Within HISS, the (001) surface of PtAg8 in I4/mmm (8.0 Å film) is found to have a calculated band gap E_g of 0.00 eV.
a (110)-oriented tetragonal LaRhGe surface in I41md (4.6 Å film) was studied in HISS+SOC, where its calculated band gap E_g equals 0.00 eV.
Within HISS, the (11-20) surface of wurtzite CdO in P63mc (14.5 Å film) is found to have a calculated band gap E_g of 2.18 eV. As measured, bulk CdO (phase not stated) has an optical gap of 2.1 eV (table mostly from optical gaps).
tetragonal CaCoNiSi2 in I-4m2 was studied in DFT-r2SCAN, where its calculated band gap E_g equals 0.00 eV.
Within DFT-r2SCAN, a (110)-oriented film of YAuAgIn (about 10 Å thick) is found to have a calculated band gap E_g of 0.00 eV.
cubic elpasolite Cs2KInCl6 was studied in HSEsol+SOC, where its calculated band gap E_g equals 4.91 eV.
Within vdW-DF3-opt2, a (110) film of LaCN2F (about 13 Å thick (on the ordered crystal's own axes), with Cl for the outermost F) is found to have a calculated band gap E_g of 2.88 eV.
Within HISS, a (110)-oriented film of Ti6C5 (about 9 Å thick, with Zr for the outermost Ti) is found to have a calculated band gap E_g of 0.00 eV.
a (101)-oriented tetragonal Cs2TeI4 surface in I4/mmm (12.9 Å film) was studied in DFT-HSE06, where its calculated band gap E_g equals 2.55 eV.
Within DFT-PBEsol, a (001)-oriented tetragonal NiAu surface in P4/nmm (6.9 Å film) is found to have a calculated band gap E_g of 0.00 eV.
a (101)-oriented tetragonal Ba3Mg2 surface in P4/mmm (12.6 Å film) was studied in HSE03, where its calculated band gap E_g equals 0.00 eV.
tetragonal FeCoRu2Ga4 in I4mm was studied in DFT-r2SCAN (remark: doubtful), where its calculated band gap E_g equals 0.00 eV.
monoclinic Sr2Bi2O2Te3 in C2/m was studied in HISS+SOC, where its calculated band gap E_g equals 0.94 eV.
Within HSE03, hexagonal Zr4SnC2Se in P-6m2 is found to have a calculated band gap E_g of 0.00 eV.
Within DFT-PBEsol, CaScZnGa in F-43m is found to have a calculated band gap E_g of 0.00 eV.
Within DFT-r2SCAN, orthorhombic Gd2ZrO5 in Cmcm is found to have a calculated band gap E_g of 4.10 eV.
triclinic AgAu3Cd2O8 in P-1 was studied in DFT-HSE06, where its calculated band gap E_g equals 2.28 eV.
Within HSEsol, Ba4Sn3TeS12 in Pm is found to have a calculated band gap E_g of 1.34 eV.
Within DFT-HSE06, the (10-10) surface of BaTiBi3 in P63/mmc (6.5 Å film) is found to have a calculated band gap E_g of 0.00 eV.
Within HISS, monoclinic SrAu3Si2 in C2/m is found to have a calculated band gap E_g of 0.00 eV.
monoclinic Mg8Pt4Pd2ZnIn in P2/m was studied in DFT-HSE06, where its calculated band gap E_g equals 0.00 eV.
Within DFT-HSE06, a (001)-oriented wolframite-type gallium orthotantalate surface in P2/c (9.9 Å film) is found to have a calculated band gap E_g of 4.58 eV. Experimentally, bulk GaTaO4 (P2/c) has a band gap of 4.61 eV (powder, diffuse reflectance).
a (001)-oriented LiInSi2O6 clinopyroxene surface (5.1 Å film) was studied in DFT-HSE06, where its calculated band gap E_g equals 2.96 eV.
monoclinic Ga2Te4S in C2/m was studied in r²SCAN+D3(BJ), where its calculated band gap E_g equals 0.48 eV.
Within DFT-PBEsol, tetragonal AuIn8 in I4/mmm is found to have a calculated band gap E_g of 0.00 eV.
triclinic ordered AgZnAl0.75Ga0.25Te3 in P1 was studied in DFT-PBEsol, where its calculated band gap E_g equals 0.46 eV.
Within DFT-PBEsol, a (100)-oriented orthorhombic Cd2OSe surface in Cmc21 (9.3 Å film) is found to have a calculated band gap E_g of 0.73 eV.
hexagonal YAuSi in P-62m was studied in DFT-PBEsol, where its calculated band gap E_g equals 0.00 eV.
triclinic ordered Al0.75Ga0.25PS3Se in P1 was studied in MVS, where its calculated band gap E_g equals 2.62 eV.
Within DFT-r2SCAN, the (110) surface of InAl2As3 in Cmc21 (12.3 Å film) is found to have a calculated band gap E_g of 1.78 eV.
Within DFT-HSE06, monoclinic RuRhTe4 in P21/c is found to have a calculated band gap E_g of 0.00 eV.
Within DFT-HSE06, a (110)-oriented tetragonal FePtCu2 surface in P4mm (3.8 Å film) is found to have a calculated band gap E_g of 0.00 eV.